Computed values

crystal; symmetry; method; remark; result; expt.
tetragonal strontium nickel tungstate; -; r2SCAN+U; -; "maximum on-site magnetic moment 1.71 μB; magnetization 0.00 T; FM stabilisation energy against the most favourable competing order -13 meV per magnetic atom"; ordered moment 1.9 μB (tetragonal B-site ordered double perovskite, for Ni, 1.5 K, neutron powder diffraction)
BaLa2Co; P-3m1, no. 164; DFT (r2SCAN); the magnetic order is undecided; "maximum on-site magnetic moment 0.22 μB; magnetization 0.04 T; unsigned degree of spin polarisation at EF 2 %; FM stabilisation energy against the most favourable competing order 6 meV per magnetic atom"; -
Mg4FeO5; C2/m, no. 12; r2SCAN+U; -; "maximum on-site magnetic moment 3.41 μB; magnetization 0.00 T; FM stabilisation energy against the most favourable competing order -3 meV per magnetic atom"; -
Co3Ru; P-6m2, no. 187; DFT (r2SCAN); -; "maximum on-site magnetic moment 1.94 μB; magnetization 0.00 T; unsigned degree of spin polarisation at EF 0.00 %; FM stabilisation energy against the most favourable competing order -23.6 meV per magnetic atom"; -
Ca2CoIrO6; P21/c; hybrid DFT (HSE06); -; "maximum on-site magnetic moment 2.59 μB; magnetization 0.00 T; FM stabilisation energy against the most favourable competing order -18 meV per magnetic atom"; -
Gd2Rh2Hg; P4/mbm, no. 127; r2SCAN+rVV10; the magnetic order is undecided; "maximum on-site magnetic moment 7.02 μB; magnetization 0.00 T; unsigned degree of spin polarisation at EF 0.00 %; FM stabilisation energy against the most favourable competing order -2 meV per magnetic atom"; -
CaMn4Al8; I4/mmm, no. 139; DFT (PBEsol); -; "maximum on-site magnetic moment 1.46 μB; magnetization 0.00 T; unsigned degree of spin polarisation at EF 0.00 %; FM stabilisation energy against the most favourable competing order -62 meV per magnetic atom"; -
Fe5GeB2; I4/mcm; DFT (r2SCAN); -; "maximum on-site magnetic moment 2.63 μB; magnetization 1.66 T; unsigned degree of spin polarisation at EF 44 %; FM stabilisation energy against the most favourable competing order 23 meV per magnetic atom"; -
Ba2CoH6; Fm-3m, no. 225; DFT (r2SCAN); -; "maximum on-site magnetic moment 0.49 μB; magnetization 0.00 T; unsigned degree of spin polarisation at EF 0.00 %; FM stabilisation energy against the most favourable competing order -19 meV per magnetic atom"; -
Sr5Si2Bi; I4/mcm, no. 140; DFT (r2SCAN); the magnetic order is undecided; "maximum on-site magnetic moment 0.05 μB; magnetization 0.04 T; unsigned degree of spin polarisation at EF 37 %"; -
Cu5O2(PO4)2; P-1, no. 2; r2SCAN+U; -; "maximum on-site magnetic moment 0.72 μB; magnetization 0.00 T; FM stabilisation energy against the most favourable competing order -16 meV per magnetic atom"; -
Cs2Pd2RhSe4; Fmmm, no. 69; hybrid DFT (HSE06); the magnetic order is undecided; "maximum on-site magnetic moment 0.74 μB; magnetization 0.04 T; FM stabilisation energy against the most favourable competing order 0.0 meV per magnetic atom"; -
C14 ZrFe2; -; DFT (r2SCAN); -; "maximum on-site magnetic moment 2.63 μB; magnetization 0.95 T; unsigned degree of spin polarisation at EF 14 %; FM stabilisation energy against the most favourable competing order 126 meV per magnetic atom"; "ZrFe2 (C15, Fd-3m): saturation moment per atom 1.07 μB (4.2 K); ZrFe2 (MgCu2 type, Fd-3m): ordered moment 1.56 μB (for Fe)"
La3MnBi5; P63/mcm, no. 193; DFT (r2SCAN); -; "maximum on-site magnetic moment 4.19 μB; magnetization 0.16 T; unsigned degree of spin polarisation at EF 29 %; FM stabilisation energy against the most favourable competing order 13 meV per magnetic atom"; -
FeInF6; R-3, no. 148; r2SCAN+U; -; "maximum on-site magnetic moment 4.11 μB; magnetization 0.00 T; FM stabilisation energy against the most favourable competing order -4 meV per magnetic atom"; -
MnFeGa; P63/mmc; DFT (r2SCAN); -; "maximum on-site magnetic moment 3.50 μB; magnetization 1.75 T; unsigned degree of spin polarisation at EF 70 %; FM stabilisation energy against the most favourable competing order 29 meV per magnetic atom"; -